First-principles data

Formula  Symmetry  System  Functional  Remark  Result  experiment
(010)-oriented Al₂Ga₃As₄Sb surface  Imm2, No. 44  d_slab = 8.3 Å  PBE0  -  valence band maximum below the vacuum level 5.6 eV  -
ReCrCa₂O₆  Fm-3m, No. 225  -  PW91  doubtful: it includes the strain energy of another functional's geometry  formation energy per atom -2.4 eV atom⁻¹  -
Ir₂WMoO₈  P-1, No. 2  -  LDA  -  total magnetic moment per atom 0.1 μ_B/atom  -
Nb2Mo3  C2/m  -  PBEsol  -  D(E) averaged from about 0.2 eV below to about 0.2 eV above EF 0.539 states/eV per atom; Voigt–Reuss–Hill shear modulus 97.26 GPa; Hill-averaged Young's modulus 257.3 GPa; polycrystalline Poisson's ratio ν (Hill average) 0.323; polycrystalline P-wave velocity 6.162 km s⁻¹; transverse wave speed cT in a polycrystalline solid 3.154 km s⁻¹  -
(010)-oriented Si₂GeC surface  Cm, No. 8  d_slab = 3.4 Å  PBEsol  -  valence band maximum below the vacuum level 4.9 eV  -
orthorhombic tridymite (silicon dioxide)  C222₁, No. 20  neutral point defect V_O (site 3 of 3), 36-atom host supercell  HSE06@PBE  -  calculated largest eigenvalue gap in the neighborhood of the Fermi level 6.793 eV; calculated energy gap between occupied and unoccupied states 6.793 eV  undoped SiO2 (amorphous, fused silica): band gap 8.7 eV
HfZrO4  Pc  -  TPSS  doubtful: it includes the strain energy of another functional's geometry  E_mix (ref. HfO₂ and ZrO₂, both Pca21) 0.384 meV atom⁻¹  -
SnSiO4  P-421m  (100) surface, 6.7 Å film  rigid-ion Morse (force field)  -  E_surf 1.6 J/m2  -
(100)-oriented Ag₃Li surface  I4/mmm, No. 139  d_slab = 6.0 Å  PBEsol+SOC  doubtful  D(E) averaged from about 0.2 eV below to about 0.2 eV above EF 0.375 states/eV per atom  -
In2Si2O7  C2/m  -  TPSS  doubtful: it includes the strain energy of another functional's geometry  formation energy per atom -2.3 eV atom⁻¹  -
SrAl4  I4/mmm  (100) surface, 11.0 Å film  PET-OMat-S (machine-learned potential)  -  E_surf 0.7 J/m2  -
(11-20)-oriented Cd₂HgS₂Se surface  P3m1, No. 156  d_slab = 6.4 Å  r2SCAN  -  valence band maximum below the vacuum level 5.9 eV  -
HgRu₃C  R-3m, No. 166  -  RPBE  -  total magnetic moment per atom 0.1 μ_B/atom  -
Mg3ZnO4  P4/mmm  (110) surface, 4.2 Å film  r2SCAN  -  electron affinity (EA) 2.1 eV  -
In3GaSe4  Pm  -  PBE0@PBE  -  calculated Eg (direct) 1.606 eV  -
(100)-oriented MoFeAs₂ surface  Pmn2₁, No. 31  d_slab = 10.0 Å  PET-OMat-S (machine-learned potential)  -  E_surf 1.3 J/m2  -
pyrochlore Lu2Zr2O7  Fd-3m  -  r²SCAN+rVV10  -  CBM effective mass 0.59 m_e  -
HfTiGe2  Amm2  -  vdW-DF2  -  D(E) averaged from about 0.2 eV below to about 0.2 eV above EF 0.404 states/eV per atom; average vF 3.805 10⁵ m/s  -
HfTiN2  P4/mmm  -  PBEsol  -  formation energy per atom -1.9 eV atom⁻¹  -
Nb₂TaN₃  Cm, No. 8  point defect C_N (next to 3 Nb and 3 Ta), 1 in every 18 substituted  vdW-DF-C09  doubtful: it includes the strain energy of another functional's geometry  substitutional energy 2.3 eV  -
orthorhombic tin(II) selenide  Pnma, No. 62  two-dimensional structure, layer count 3  rVV10  -  electron affinity (EA) 3.8 eV  SnSe (orthorhombic (GeS-type, Pnma)): electron affinity 4.03 eV ((100) face, photoemission plus optical absorption)
(100)-oriented Fe₂SrO₃ surface  Cmmm, No. 65  d_slab = 5.8 Å  revPBE  -  work function 2.6 eV  -
(100)-oriented CrTiO₄ surface  Pmn2₁, No. 31  d_slab = 8.7 Å  PBEsol  -  total magnetic moment per atom 0.3 μ_B/atom  -
Al₆P₄AsSb  Cm, No. 8  -  revTPSS  -  calculated largest eigenvalue gap in the neighborhood of the Fermi level 1.101 eV; calculated energy gap between occupied and unoccupied states 1.101 eV  -
SnZr₂HfO₈  P-42m, No. 111  -  vdW-DF  doubtful  hole effective mass (harmonic mean over directions) 1.971 m_e  -
(11-20)-oriented MgBeO₂ surface  P3m1, No. 156  d_slab = 7.6 Å  LDA  -  electron affinity (EA) 2.2 eV  -
demicheleite-(I) (bismuth sulfide iodide)  Pnma, No. 62  -  LDA  -  calculated Eg 1.5 eV  band gap 1.63 eV (band-edge photoluminescence peak at room temperature)
AlPbGeH  P3m1, No. 156  -  r2SCAN  doubtful: two programs disagree under PBEsol  c lattice constant 5.074 Å  -
(100)-oriented In₄CuAg surface  I422, No. 97  d_slab = 6.9 Å  r2SCAN  doubtful: it includes the strain energy of another functional's geometry  E_surf 0.5 J/m2  -
RuIr  P4/mmm  (110) surface, 5.7 Å film  LDA  doubtful: it includes the strain energy of another functional's geometry  E_surf 3.7 J/m2  -
VTaP₂  C2, No. 5  -  PET-OMat-S (machine-learned potential)  -  bulk modulus B 176 GPa  -
(101)-oriented defect stannite zinc gallium sulfide surface  -  d_slab = 13.9 Å  r2SCAN  -  valence band maximum below the vacuum level 6.6 eV  -